{"compound": "hexagonal W3MoS4Se4", "space_group": "P-6m2, #187", "method": "HSE06 hybrid DFT", "theoretical band gap [eV]": 0.97}
{"compound": "hexagonal Zn2InGaO5", "space_group": "P6_3/mmc, #194", "method": "GLLB-SC", "theoretical band gap [eV]": 3.14, "experiment": "band gap 3.23 eV (powder, optical gap)"}
{"compound": "SnSi2", "space_group": "P3m1", "method": "DFT (PBE)", "shear modulus (Hill average) [GPa]": 41.94, "Young's modulus (Hill average) [GPa]": 103.0, "elastic constant C11 [GPa]": 121.9, "elastic constant C12 [GPa]": 34.98, "elastic constant C13 [GPa]": 29.15, "elastic constant C33 [GPa]": 137.3}
{"compound": "Cd3ZnS4", "space_group": "P-43m", "system": "-1% biaxial strain in the (001) plane", "method": "Stillinger-Weber (force field)", "energy relative to the unstrained cell [meV/atom]": 1.666, "mean in-plane stress, positive in tension [GPa]": -1.157}
{"compound": "tetragonal sodium bismuth sulfide (NaBiS2)", "space_group": "I4_1/amd, #141", "system": "+1% isotropic strain within the (001) plane", "method": "HSE06@PBE", "theoretical smallest direct gap [eV]": 1.337, "experiment": "NaBiS2 (alloy, Fm-3m): band gap 1.4 eV (nanostructure, optical absorption)"}
{"compound": "Ir2RhCoAl4", "space_group": "P4/mmm", "method": "DFT (PBE)", "density of states within about 0.2 eV of the Fermi level [states/eV per atom]": 0.248, "spin polarisation near the Fermi level [%]": 31.87, "largest spin moment on one atom [μB]": 0.592}
{"compound": "trigonal Al2NP", "space_group": "P3m1, #156", "system": "pressure: 15 GPa", "method": "PET-OMAD-S+D3(BJ) (machine-learned potential)", "volume [Å³/atom]": 13.1}
{"compound": "anatase-type tin dioxide", "space_group": "I4_1/amd, #141", "method": "MACE-MPA-0 (machine-learned potential)", "energy relative to the Pa-3 structure [meV/atom]": -26.52}
{"compound": "trigonal HfZrTiN3", "space_group": "P3m1, #156", "method": "PET-OMAD-S (machine-learned potential)", "volume [Å³/atom]": 10.8}
{"compound": "rhombohedral Fe4Co3", "space_group": "R3, #146", "system": "pressure: 2.5 GPa", "method": "SevenNet-l3i5 (machine-learned potential)", "volume [Å³/atom]": 11.5}
{"compound": "Mo2Te3S", "system": "ultrathin sheet", "method": "DFT-LDA", "remark": "doubtful", "ionization energy [eV]": 4.90}
{"compound": "trigonal SnGe7", "space_group": "P3m1, #156", "system": "+3% isotropic strain within the (0001) plane", "method": "HSE03", "theoretical band gap [eV]": 0.00, "experiment": "SnGe7 (alloy, Fd-3m): band gap 0.46 eV (film, 295 K, photoluminescence peak)"}
{"compound": "crocoite (lead chromate)", "method": "PBE+U", "theoretical gap between filled and empty bands at the mesh's k-points, which can be wider than the band gap (0 if under 0.1 eV) [eV]": 2.11}
{"compound": "monoclinic Sn2OF2", "space_group": "C2/m, #12", "system": "(001) in-plane biaxial strain of +1%, no out-of-plane cell relaxation", "method": "HSE06@PBE", "theoretical smallest direct gap [eV]": 3.462}
{"compound": "cubic perovskite rubidium tin iodide", "method": "SevenNet-0 (machine-learned potential)", "energy of formation [eV/atom]": -1.03}
{"compound": "wurtzite gallium nitride", "method": "RPBE", "lowest optical phonon at the zone centre (negative if imaginary) [cm⁻¹]": 136.3, "mean electronic relative permittivity": 6.100, "experiment": "electronic permittivity 5.35 (wurtzite, high-frequency)"}
{"compound": "hexagonal Mg14GaSb", "space_group": "P-6m2, #187", "method": "MACE-MPA-0 (machine-learned potential)", "volume [Å³/atom]": 22.5}
{"compound": "tetragonal Eu2MnSi2O7", "space_group": "P-42_1m, #113", "method": "PBE+U", "lattice constant a [Å]": 8.230, "lattice constant c [Å]": 5.228, "experiment": "a = 8.139, c = 5.163 Å (295 K, powder XRD)"}
{"compound": "rhombohedral Ba3RhMn2O9", "space_group": "R3m, #160", "method": "DFT (PBEsol)", "volume [Å³/atom]": 12.9}
{"compound": "iron thiogallate (FeGa2S4)", "system": "ultrathin sheet", "method": "rSCAN", "remark": "not the ground state", "ionization energy [eV]": 4.57}
{"compound": "orthorhombic Pd4Ge2Si3", "space_group": "Amm2, #38", "method": "r2SCAN meta-GGA", "energy of formation [eV/atom]": -0.13}
{"compound": "tetragonal In2GaPSb2", "space_group": "I-4m2, #119", "system": "+2% [001] uniaxial strain", "method": "r2SCAN meta-GGA", "remark": "without LO-TO splitting", "top optical phonon [cm-1]": 288}
{"compound": "HfSnS2Te2", "system": "ultrathin sheet, uniaxial ΔL/L0 = +3% along the in-plane direction orthogonal to a shortest lattice vector", "method": "DFT (PBE)", "density of states within about 0.2 eV of the Fermi level [states/eV per atom]": 0.256}
{"compound": "rutile GeO2", "space_group": "P42/mnm", "system": "+1% biaxial strain in the (001) plane, other dimensions held", "method": "GW (G₀W₀@PBEsol)", "theoretical smallest direct gap [eV]": 3.392, "experiment": "unstrained GeO2 (rutile, P42/mnm): band gap 4.6 eV"}